K2MnSe2 (Ibam): calculated and measured properties

Volume: calculated: HSE06 30.8 Å³/atom; PBE 30.36 Å³/atom; r2SCAN 30.05 Å³/atom; r2SCAN+rVV10 29.34 Å³/atom | experiment: 30.44 Å³/atom (diffraction)